First-principles data

Calculations on rhombohedral Mg2CdZn2O5 in R3m, No. 160 (uniaxial [11-20] strain of -1%) with GGA-PBE yield a hole effective mass (harmonic mean over directions) of 0.946 m_0, an E_strained − E_unstrained of 0.401 meV per atom and a σ (uniaxial, tension positive) of -1.063 GPa.

With GGA-PBE, we obtain for MgO in Fm-3m (+3% biaxial strain in the (111) plane) an E_strained − E_unstrained of 19.46 meV per atom and an average of the two in-plane principal stresses (tension taken as positive) of 9.978 GPa.

With GGA-PBE, we obtain for Ta in Im-3m a density of electronic states g(E) within roughly 0.2 eV on either side of the Fermi level of 1.351 states/eV per atom and a Fermi velocity averaged over the Fermi surface of 5.885 10⁵ m/s.

With DFT-LDA, we obtain for GaB5N4P2 in Amm2 (remark: doubtful) a hole effective mass (harmonic mean over directions) of 0.409 m_0.

Calculations on hexagonal Al2CO (aluminum monoxycarbide) in P-6m2, No. 187 with DFT-LDA yield a ΔE_f of -1.40 eV/atom.

With GGA-PBEsol, we obtain for Lu4In4AlGaN10 in Pm a density of 9.609 g cm⁻³, a mean distance to the closest neighbouring atom of 2.269 angstrom, a unit-cell edge length a of 5.665 angstrom, a lattice constant b of 3.269 angstrom, a cell length c of 13.16 angstrom and a ∠(a, c) of the conventional cell of 98.25 °.

With PBE+D3(BJ), we obtain for trigonal PbIn4Te7 in P-3m1, No. 164 a ΔE_f of -0.26 eV/atom.

Calculations on hexagonal Ca5As3H in P6_3/mcm, No. 193 (-1% biaxial strain parallel to (0001)) with GGA-PBEsol yield a unit-cell edge length a of 8.308 angstrom, a cell length c of 6.580 angstrom, a density of 3.599 g cm⁻³, a mean distance to the closest neighbouring atom of 2.795 angstrom, a min. Ca–1NN distance of 2.627 angstrom and a maximum distance from Ca to its first-shell neighbors of 3.591 angstrom.

Calculations on trigonal Cd4Zn2SSe5 in P3m1, No. 156 (-1.5% biaxial strain parallel to (0001)) with LAK yield an average electron effective mass of 0.14 m_0.

Calculations on Mn5Si3 in P63/mcm (-1.5% biaxial strain in the (0001) plane) with r2SCAN meta-GGA yield a density of electronic states g(E) within roughly 0.4 eV on either side of the Fermi level of 0.934 states/eV per atom, an E_strained − E_unstrained of 9.128 meV per atom and an average of the two in-plane principal stresses (tension taken as positive) of -8.558 GPa.

With GGA-PBE, we obtain for CaGa2P2 in P63/mmc a unit-cell edge length a of 3.869 angstrom, a cell length c of 16.54 angstrom, a density of 3.741 g cm⁻³ and a mean distance to the closest neighbouring atom of 2.544 angstrom. Measurements on it find a = 3.824, c = 16.393 Å (hexagonal, single crystal, 200 K) and a density of 3.853 g/cm³ (hexagonal, single crystal, 200 K, X-ray density).

Calculations on bulk Janus 3R-MoSSe with optB88-vdW yield a calculated band gap of 0.82 eV. In experiments on MoSSe (P3m1), the optical gap is 1.68 eV (film, 1 layer, photoluminescence).

Calculations on Sc2PbSnO6 in R-3 with MACE-MPA-0 (machine-learned potential) yield a min. optical phonon freq. at Γ (imag. as negative) of 51.31 cm-1.

Calculations on rhombohedral Tl3AsS3 in R3m, No. 160 with GGA-PBEsol (remark: without LO-TO splitting) yield a top zone-centre optical mode of 343 cm-1. In experiments on it, the highest zone-centre phonon is 357 cm⁻¹ (powder, 77 K, infrared absorption).

With PBE+U, we obtain for trigonal Mn2BiI in P3m1, No. 156 a maximum site-projected spin moment of 4.523 Bohr magnetons.

With GGA-PBE, we obtain for MAX-phase Mo2GaC a density of 8.478 g cm⁻³, a mean distance to the closest neighbouring atom of 2.281 angstrom, a unit-cell edge length a of 3.062 angstrom, a cell length c of 13.20 angstrom and an average Mo-site bond length (3 nearest neighbors) of 2.118 angstrom. Experimentally, it has a density of 8.79 g/cm³ (theoretical density from lattice parameters) and a = 3.01, c = 13.18 Å (powder).

With MACE-MPA-0 (machine-learned potential), we obtain for TaNb3C3 in R3m (+0.5% biaxial strain in the (0001) plane) an atomic volume of 12.6 Å^3/atom.

Calculations on tetragonal Au3Cu2Ag3 in P-4m2, No. 115 (-3% biaxial strain parallel to (001)) with GGA-PBE yield a unit-cell edge length a of 3.919 angstrom, a cell length c of 8.424 angstrom, a density of 13.37 g cm⁻³, a mean distance to the closest neighbouring atom of 2.771 angstrom, a min. Cu–1NN distance of 2.771 angstrom and a maximum distance from Cu to its first-shell neighbors of 2.889 angstrom.

With GGA-PBEsol, we obtain for trigonal ordered ZnS0.5Se0.5 in P3m1, No. 156 (remark: without LO-TO splitting) a top zone-centre optical mode of 331 cm-1.

Calculations on tetragonal ordered Zn0.5Cd0.5Te in P-4m2, No. 115 with GGA-PBEsol yield a calculated band gap of 1.00 eV.

Calculations on cubic CuZr in Pm-3m, No. 221 (uniaxial [110] strain of -0.8%) with GGA-PBEsol yield a density of electronic states g(E) within roughly 0.2 eV on either side of the Fermi level of 1.324 states/eV per atom, a Fermi velocity averaged over the Fermi surface of 3.091 10⁵ m/s, a near-E_F spin polarization of -3.00 %, a maximum site-projected spin moment of 0.088 Bohr magnetons and an E_strained − E_unstrained of 0.333 meV per atom.

With GGA-PBEsol, we obtain for orthorhombic IrNi3Si4 in Pmc2_1, No. 26 a density of electronic states g(E) within roughly 0.4 eV on either side of the Fermi level of 0.302 states/eV per atom.

With WC, we obtain for HfTi5C2N2 in C2 a density of electronic states g(E) within roughly 0.2 eV on either side of the Fermi level of 0.768 states/eV per atom.

Calculations on trigonal ordered WS0.25Se1.75 in P3m1, No. 156 (-2% biaxial strain parallel to (0001)) with HSE06@PBE yield a calculated band gap of 1.20 eV.

Calculations on Al2Au in Fm-3m (on the lattice of Al2Cu) with GGA-PBE (remark: without LO-TO splitting) yield a top zone-centre optical mode of 332 cm-1.

With TPSS, we obtain for rhombohedral Mn2Fe4CdSn in R-3m, No. 166 a net magnetization of 1.83 μ_B/atom.

Calculations on orthorhombic Co4Pt3Pd in Pmmm, No. 47 (at p = 12 GPa) with EAM (force field) yield an atomic volume of 12.3 Å^3/atom.

Calculations on trigonal Ge2Si in P3m1, No. 156 (+1.5% axial strain along [11-20] at fixed cross-section) with Tersoff (force field) yield an E_strained − E_unstrained of 2.489 meV per atom and a σ (uniaxial, tension positive) of 2.426 GPa.

Calculations on trigonal WNb3S7Se in P3m1, No. 156 with WC yield a calculated band gap of 0.00 eV.

Calculations on Ba2Zr2Hf3O12 in R-3 with GGA-PBEsol yield a density of 7.492 g cm⁻³, a mean distance to the closest neighbouring atom of 2.110 angstrom, a unit-cell edge length a of 5.561 angstrom, a cell length c of 29.41 angstrom and an average distance from the Hf site to the atoms in its nearest-neighbour shell of 2.058 angstrom.

Calculations on W2Mo2S5Se3 in P3m1 with PBE+D3(BJ) yield a calculated smallest direct gap of 0.476 eV.

Calculations on a sheet of InSe with PBE0@PBE yield a calculated smallest direct gap of 3.149 eV.